magnesium zirconium oxide Mg2Zr3O8 (No. 12), substitutional Sb impurity at the Zr site (site 2 of 2), sublattice concentration 1/6 by HSE (remark: doubtful: a missing or small moment may come from starting with too little spin, or none) => calculated maximum bandgap in the neighbourhood of the Fermi energy 3.188 eV, calculated gap between the highest occupied and lowest unoccupied levels 0.000 eV, total magnetic moment per cell 0.000 μB, largest single-site spin moment (m_max) 0.000 μB
sodium peroxide (NaO) (No. 194), neutral He in an interstitial position, calculated in a cell of 32 atoms by DD-r²SCANH => calculated maximum bandgap in the neighbourhood of the Fermi energy 6.571 eV, calculated gap between the highest occupied and lowest unoccupied levels 6.571 eV
NaGeP (No. 160) by HSE => calculated maximum bandgap in the neighbourhood of the Fermi energy 1.217 eV, calculated gap between the highest occupied and lowest unoccupied levels 1.217 eV
bismuth rhodium fluoride BiRhF6 (No. 148), substitutional Co impurity at the Rh site, sublattice concentration 1/4 by HSE (remark: doubtful) => calculated maximum bandgap in the neighbourhood of the Fermi energy 1.377 eV
rocksalt yttrium nitride by HSE => calculated maximum bandgap in the neighbourhood of the Fermi energy 1.068 eV, calculated gap between the highest occupied and lowest unoccupied levels 1.068 eV [measured: band gap 1.5 eV]
Y3TaO7 (P-1), P substituting for O (site 1 of 7), 1 in 28 by HSE => calculated maximum bandgap in the neighbourhood of the Fermi energy 1.747 eV, calculated gap between the highest occupied and lowest unoccupied levels 1.747 eV, total magnetic moment per cell 1 μB, largest single-site spin moment (m_max) 0.493 μB
ordered InP0.5As0.5 (No. 8) by HSE12s => calculated maximum bandgap in the neighbourhood of the Fermi energy 0.880 eV, calculated gap between the highest occupied and lowest unoccupied levels 0.880 eV
titanium tin platinum selenide TiSnPt2Se8, freestanding sheet by mBEEF => calculated maximum bandgap in the neighbourhood of the Fermi energy 0.823 eV, calculated gap between the highest occupied and lowest unoccupied levels 0.823 eV
strontium chromium tantalum oxide Sr2CrTaO6 (No. 87) by HSEsol (remark: not the ground state) => calculated maximum bandgap in the neighbourhood of the Fermi energy 3.591 eV, calculated gap between the highest occupied and lowest unoccupied levels 3.591 eV, largest single-site spin moment (m_max) 2.555 μB
ordered Sc0.875Ga0.125N (No. 12) by HSE => calculated maximum bandgap in the neighbourhood of the Fermi energy 1.242 eV, calculated gap between the highest occupied and lowest unoccupied levels 1.242 eV
titanite-type CaGe2O5 (No. 15), substitutional Se impurity at the O site (site 1 of 3), sublattice concentration 1/20 by LDA => calculated maximum bandgap in the neighbourhood of the Fermi energy 1.712 eV, calculated gap between the highest occupied and lowest unoccupied levels 1.712 eV
ZrSSe (P3m1) by HSE06+D3(BJ) => calculated maximum bandgap in the neighbourhood of the Fermi energy 0.954 eV, calculated gap between the highest occupied and lowest unoccupied levels 0.954 eV [measured: ZrSSe (P-3m1): band gap 1.46 eV (single crystal, n-type, approximate)]
ordered In0.8Ga0.2P0.8As0.2 (No. 119), substitutional Se impurity at the P site (next to 4 In), sublattice concentration 1/12 by HSE => calculated maximum bandgap in the neighbourhood of the Fermi energy 1.028 eV, calculated gap between the highest occupied and lowest unoccupied levels 0.000 eV
ordered Rb1.5Na0.5WO4 (No. 164) by HSE => calculated maximum bandgap in the neighbourhood of the Fermi energy 6.393 eV, calculated gap between the highest occupied and lowest unoccupied levels 6.393 eV
Ag2SnSeTe2 (No. 8) by HSE => calculated maximum bandgap in the neighbourhood of the Fermi energy 0.470 eV, calculated gap between the highest occupied and lowest unoccupied levels 0.470 eV
Al3N2P (No. 8) by HSE => calculated maximum bandgap in the neighbourhood of the Fermi energy 0.975 eV, calculated gap between the highest occupied and lowest unoccupied levels 0.975 eV
ordered W0.5Mo0.5S0.5Se1.5, substitutional Nb impurity at the W site in a sheet, sublattice concentration 1/6 by GFN1-xTB (tight binding) => calculated maximum bandgap in the neighbourhood of the Fermi energy 1.331 eV, calculated gap between the highest occupied and lowest unoccupied levels 0.000 eV
ordered In0.25Ga0.25Al0.5N (No. 112), neutral Al vacancy (site 1 of 2), calculated in a cell of 32 atoms by HSE (remark: doubtful) => calculated maximum bandgap in the neighbourhood of the Fermi energy 0.689 eV
Ba2GeP2 (No. 14), substitutional B impurity at the Ge site, sublattice concentration 1/8 by optPBE-vdW => calculated maximum bandgap in the neighbourhood of the Fermi energy 0.327 eV, calculated gap between the highest occupied and lowest unoccupied levels 0.019 eV
ordered KTe0.5Se1.5 (No. 14), substitutional Sb impurity at the Se site (site 3 of 3), sublattice concentration 1/12 by DD-r²SCANH => calculated maximum bandgap in the neighbourhood of the Fermi energy 1.546 eV, total magnetic moment per cell 1 μB, largest single-site spin moment (m_max) 0.213 μB
ordered Cs0.5Rb0.5ZnP (No. 164) by DD-r²SCANH => calculated maximum bandgap in the neighbourhood of the Fermi energy 1.502 eV, calculated gap between the highest occupied and lowest unoccupied levels 1.502 eV
silica (SiO2) (No. 36) by HSE => calculated maximum bandgap in the neighbourhood of the Fermi energy 7.302 eV, calculated gap between the highest occupied and lowest unoccupied levels 7.302 eV [measured: SiO2 (amorphous): band gap 8.9 eV (approximate)]
SbN2F5 (No. 71), substitutional As impurity at the N site, sublattice concentration 1/8 by LC-ωPBE => calculated maximum bandgap in the neighbourhood of the Fermi energy 9.027 eV, calculated gap between the highest occupied and lowest unoccupied levels 9.027 eV
silver aluminum sulfide (AgAlS2) (No. 156), substitutional Zn impurity at the Ag site, sublattice concentration 1/9 by HSE => calculated maximum bandgap in the neighbourhood of the Fermi energy 2.695 eV, calculated gap between the highest occupied and lowest unoccupied levels 0.000 eV [measured: undoped AgAlS2 (I-42d): band gap 3.13 eV (single crystal, room-temperature gap)]